DFT results

HSE06 predicts that Au₂LiNaF₈ in C2/m (ε_biax = +1.2% in the (001) plane) (remark: without LO-TO splitting) has a top zone-centre optical mode of 616 cm⁻¹. PBEsol predicts that SnAgCuSrSSe₃ in P1 (remark: without LO-TO splitting) has a top zone-centre optical mode of 332 cm⁻¹. HSE06 gives AlTi₂NbB in P4/mmm (fixed HfTi₂AlB cell) (remark: without LO-TO splitting) a top zone-centre optical mode of 716 cm⁻¹. HSE06 predicts that InCd₂AgS₄ in I-42m (remark: without LO-TO splitting) has a top zone-centre optical mode of 318 cm⁻¹. HSE06 predicts that Ta₂TiSb in P4₂/mmc (remark: without LO-TO splitting) has a top zone-centre optical mode of 304 cm⁻¹. r2SCAN predicts that CrHf₅ in Cmmm (remark: without LO-TO splitting) has a top zone-centre optical mode of 234 cm⁻¹. PBEsol predicts that Ag2ZnSiSe4 in I-42m (on the lattice of Ag2ZnSiS4) (remark: without LO-TO splitting) has a top zone-centre optical mode of 476 cm⁻¹. PBEsol predicts that LiC₂S₂ in C2/m (remark: without LO-TO splitting) has a top zone-centre optical mode of 1477 cm⁻¹. r2SCAN predicts that AlIn3NP3 in Cm (+1.2% shear strain between [100] and [010]) (remark: without LO-TO splitting) has a top zone-centre optical mode of 661 cm⁻¹. PBEsol gives zinc blende indium antimonide (ε_biax = +4.5% in the (111) plane) (remark: without LO-TO splitting) a top zone-centre optical mode of 164 cm⁻¹. Experiment gives unstrained InSb (zinc blende, F-43m) a highest zone-centre phonon of 180 cm⁻¹ (Raman spectroscopy). PBEsol predicts that CuAl2-type iron digermanide (remark: without LO-TO splitting) has a top zone-centre optical mode of 309 cm⁻¹. PBEsol gives Ti₂NbSiC₄ in P3m1 (remark: without LO-TO splitting) a top zone-centre optical mode of 698 cm⁻¹. PET-OMAD-S+D3(BJ) (machine-learned potential) gives LaSeO in I4/mmm (remark: without LO-TO splitting) a top zone-centre optical mode of 408 cm⁻¹. r2SCAN predicts that Ge₃SeTe₂ in P3m1 ((0001)-plane biaxial strain: +2.4%, cell clamped out of plane) (remark: without LO-TO splitting) has a top zone-centre optical mode of 183 cm⁻¹. HSE06 predicts that PtNa₂Se₂ in Cmc2₁ (+2.4% [010] uniaxial strain) (remark: without LO-TO splitting) has a top zone-centre optical mode of 230 cm⁻¹. rVV10 gives LiHgBr3 in C2/m (remark: without LO-TO splitting) a top zone-centre optical mode of 271 cm⁻¹. optB88-vdW gives HfCd₂O₄ in C2/m (ε_biax = +2.25% in the (001) plane) (remark: without LO-TO splitting) a top zone-centre optical mode of 655 cm⁻¹. MACE-MPA-0 (machine-learned potential) gives SnCu₂Au₂ in I4mm (remark: without LO-TO splitting) a top zone-centre optical mode of 141 cm⁻¹. HSE06 predicts that Pb5SnTe6 in C2/m (+1.5% biaxial strain in the (100) plane) (remark: without LO-TO splitting) has a top zone-centre optical mode of 105 cm⁻¹. HSE06 gives GaPtCoTi in I-4m2 (external pressure of 2 GPa) (remark: without LO-TO splitting) a top zone-centre optical mode of 294 cm⁻¹. PBEsol gives NaGeP in P3m1 (remark: doubtful; without LO-TO splitting) a top zone-centre optical mode of 362 cm⁻¹. PET-OMat-S (machine-learned potential) gives Ti4PtLi in P4/mmm (-0.8% biaxial strain in the (110) plane) (remark: without LO-TO splitting) a top zone-centre optical mode of 387 cm⁻¹. PBEsol predicts that RhMoTiTa in P4mm (remark: without LO-TO splitting) has a top zone-centre optical mode of 292 cm⁻¹. PBEsol predicts that WNb₂TiP₄ in Pmm2 (remark: without LO-TO splitting) has a top zone-centre optical mode of 425 cm⁻¹. rVV10 gives molybdenum trioxide-II (+1.5% [001] uniaxial strain) (remark: without LO-TO splitting) a top zone-centre optical mode of 995 cm⁻¹. Measurements on unstrained MoO3 (α, orthorhombic, Pnma) find a highest zone-centre phonon of 995 cm⁻¹ (powder, Raman-active modes only, Raman scattering). r2SCAN gives MgBeZn2Se4 in P3m1 (remark: without LO-TO splitting) a top zone-centre optical mode of 516 cm⁻¹. r²SCAN+rVV10 predicts that alpha-tin selenide (-0.8% [100] uniaxial strain) (remark: without LO-TO splitting) has a top zone-centre optical mode of 195 cm⁻¹. r2SCAN predicts that Hg4ZnS5 in I-4m2 (+1% uniaxial strain along [100]) (remark: without LO-TO splitting) has a top zone-centre optical mode of 280 cm⁻¹. HSE06 predicts that Ba2TaO4 in I4/mmm (at 2 GPa) (remark: without LO-TO splitting) has a top zone-centre optical mode of 558 cm⁻¹. PBEsol predicts that MgKPCl₆ in P312 ((10-10)-plane biaxial strain: +3.6%, cell clamped out of plane) (remark: without LO-TO splitting) has a top zone-centre optical mode of 362 cm⁻¹. r2SCAN gives In₅N₂AsSb₂ in R3m (remark: without LO-TO splitting) a top zone-centre optical mode of 509 cm⁻¹. HSE06 gives cubic AlNaCs₂F₆ in Fm-3m (ε_biax = -2% in the (001) plane) (remark: without LO-TO splitting) a top zone-centre optical mode of 531 cm⁻¹.